DFT results

Ni2AsSe2, isolated sheet, 2L, parallel orientation, Se eclipsing Se; r2SCAN meta-GGA; calculated electronic band gap 0.00 eV
bcc tantalum; WC; calculated electronic band gap 0.00 eV; vs lab value: band gap 0 eV (a metal, no gap)
GaAlIn2Se6 in R3m, rhombohedral, superlattice with 1/1 periodicity; r2SCAN meta-GGA (remark: doubtful: it includes the strain energy of another functional's geometry); ΔHf -0.75 eV per atom
BiU2SbTe2 in P-4m2, tetragonal, superlattice with 1/1 periodicity; DFT (PBEsol); density 10.74 g/cc; avg. NN distance rNN 3.099 Å; unit-cell edge length a 4.298 Å; unit cell dimension c 8.886 Å; average distance from Sb to its 8 nearest neighbors 3.165 Å; average distance from Bi to its 8 nearest neighbors 3.165 Å
CoMn3 in Pmmn, orthorhombic; MEAM (force field); Hill shear modulus 41.26 GPa; isotropic Young's modulus in the Voigt–Reuss–Hill (VRH) scheme 113.7 GPa; polycrystalline Poisson's ratio ν (Hill average) 0.378; polycrystalline P-wave velocity 5.184 km/s; aggregate shear-wave velocity VS 2.296 km/s; elastic Debye temperature θD 338.2 K
VSi2 in I4/mmm; WC; density of states within about 0.4 eV of the Fermi energy 0.426 states/eV per atom
Fe4RbKSe4 in P4/nmm, 2 + 2 superlattice; PET-OMat-S (machine-learned potential); ΔHf -0.46 eV per atom
Ga2CdZnO5 in R3m, rhombohedral, superlattice with 2/2 periodicity; r2SCAN meta-GGA; V/N 11.8 Å^3/atom
Nb2Ta2C3 in R-3m, rhombohedral, superlattice with 2/2 periodicity; r2SCAN meta-GGA; calculated electronic band gap 0.00 eV
BSiGeAs in I2_12_12_1, orthorhombic, superlattice with 1/1 periodicity; r2SCAN meta-GGA; calculated electronic band gap 0.29 eV
Cu2NiCoNbTi in P-3m1, trigonal, superlattice with 2/2 periodicity; BEEF-vdW; density of states within about 0.4 eV of the Fermi energy 0.958 states/eV per atom
PtNiYbAs2 in Cmme, orthorhombic, superlattice with 1/1 periodicity; SCAN (remark: doubtful); density of states within about 0.4 eV of the Fermi energy 0.446 states/eV per atom
orthorhombic platinum silicide; MACE-MPA-0 (machine-learned potential); ΔHf -0.69 eV per atom; vs lab value: formation enthalpy -120 kJ/mol (298.15 K)
PdErAsP in P4/nmm, tetragonal; PBEsol+SOC; density of states within about 0.4 eV of the Fermi energy 1.613 states/eV per atom; maximum local spin moment 2.388 μ_B; largest orbital moment magnitude on any atom 3.156 μ_B
tetragonal dimolybdenum boride in I4/mcm, tetragonal; r²SCAN+rVV10; density of states within about 0.4 eV of the Fermi energy 0.603 states/eV per atom
Cu2PtAg in P2/c, monoclinic, superlattice with 4/4 periodicity; r2SCAN meta-GGA; density 12.67 g/cc; avg. NN distance rNN 2.651 Å; unit-cell edge length a 4.543 Å; cell length b 11.11 Å; unit cell dimension c 4.742 Å; conventional-cell β 109.6 degrees
Cu4Pd6ZnMg in P-3m1, trigonal, superlattice with 2/2 periodicity; MS-B86bl; density of states within about 0.4 eV of the Fermi energy 0.284 states/eV per atom
GaAlPt2NiTi in Pmm2, orthorhombic, superlattice with 1/1 periodicity; r²SCAN+rVV10 (remark: doubtful: it includes the strain energy of another functional's geometry); ΔHf -0.70 eV per atom
MgSc2O in R-3m; SevenNet-l3i5 (machine-learned potential); Hill shear modulus 47.63 GPa; isotropic Young's modulus in the Voigt–Reuss–Hill (VRH) scheme 125.5 GPa; C11 201.1 GPa; C12 109.4 GPa; C13 54.55 GPa; C33 200.8 GPa
Ni2Co2Fe in P4/m, tetragonal, superlattice with 1/1 periodicity; DFT (PBEsol); density 9.180 g/cc; avg. NN distance rNN 2.431 Å; unit-cell edge length a 5.469 Å; unit cell dimension c 3.521 Å; average distance from Ni to its 12 nearest neighbors 2.461 Å; average distance from Co to its 12 nearest neighbors 2.459 Å
BiSc3S2 in Immm, orthorhombic; r2SCAN meta-GGA; V/N 20.9 Å^3/atom
Ru3WTa4 in P4/mmm, tetragonal; PET-MAD-S 1.6 (machine-learned potential); Hill shear modulus 77.29 GPa; isotropic Young's modulus in the Voigt–Reuss–Hill (VRH) scheme 205.4 GPa; C11 281.2 GPa; C12 172.3 GPa; C13 147.9 GPa; C33 297.2 GPa
Pd2Mo in I4/mmm, tetragonal; EAM (force field); C44 51.72 GPa; polycrystalline Poisson's ratio ν (Hill average) 0.403; polycrystalline P-wave velocity 4.033 km/s; aggregate shear-wave velocity VS 1.625 km/s; elastic Debye temperature θD 218.2 K
Mn2WCrTi2 in P4mm, tetragonal, superlattice with 1/1 periodicity; PET-OMat-S (machine-learned potential); bulk modulus B 174 GPa
CuIrAgNb in Pmmm, orthorhombic; mBEEF; density of states within about 0.4 eV of the Fermi energy 0.759 states/eV per atom
CdSbP in R3m, rhombohedral; HSE06 hybrid DFT; calculated electronic band gap 0.00 eV
SnCsClBr2 in Amm2, orthorhombic; TM (remark: doubtful: it includes the strain energy of another functional's geometry); ΔHf -1.47 eV per atom
MgSr2H6 in P-3m1, trigonal; DD-RSH-CAM; calculated electronic band gap 4.27 eV
Ti2ZrHfGe2 in P2_1/m, monoclinic, superlattice with 2/2 periodicity; r2SCAN meta-GGA; density 7.905 g/cc; avg. NN distance rNN 2.726 Å; unit-cell edge length a 7.380 Å; cell length b 3.812 Å; unit cell dimension c 7.626 Å; conventional-cell β 90.01 degrees
BiLaLi2Se4 in P2/m, monoclinic; PET-OMat-S (machine-learned potential); bulk modulus B 36 GPa
TmNaS2 in R-3m, rhombohedral; MACE-MPA-0 (machine-learned potential); V/N 22.5 Å^3/atom; vs lab value: volume 21.88 Å³/atom (293 K, diffraction)
Pb2Tl2KCs in P4mm, tetragonal; AM05 (remark: doubtful: it includes the strain energy of another functional's geometry); ΔHf -0.18 eV per atom